Simulation summary

HSE06 gives BaGeSe$_3$ [Cmce, orthorhombic] a theoretical least direct gap of 1.88 eV and a theoretical band gap with spin-orbit coupling of 1.66 eV.
In experiments on LaFeO3 (orthorhombic perovskite, Pbnm setting, Pnma), the density is 6.656 g/cm³ (X-ray density). HSE06 gives rhombohedral LaFeO3 [R-3c] a theoretical least direct gap of 3.73 eV, a density of 6.69 g/cm³ and an energy above competing phases of 8 meV/atom.
HSE06 predicts that BeMgTe$_2$ [I$\bar{4}$2d, tetragonal] has a theoretical least direct gap of 2.87 eV and a theoretical band gap with spin-orbit coupling of 2.58 eV.
HSE06 predicts that calcium metatantalate [Pbcn, orthorhombic] has a theoretical least direct gap of 6.08 eV, a density of 7.23 g/cm³ and an energy above competing phases of 20 meV/atom.
In experiments on CdP2 (P43212), the band gap is 2.02 eV (single crystal, 293 K). HSE06 gives cadmium diphosphide [Pna2$_1$, orthorhombic] a theoretical least direct gap of 2.46 eV.
HSE06 gives MnFeO$_5$P [Pnma, orthorhombic] a theoretical least direct gap of 2.14 eV.
HSE06 gives Ga4Sb3P [P-43m] a theoretical least direct gap of 0.90 eV.
HSE06 gives Sn$_2$Bi$_2$Te$_2$S$_3$ [P$\bar{3}$m1, trigonal] a theoretical least direct gap of 0.41 eV and a theoretical band gap with spin-orbit coupling of 0.08 eV.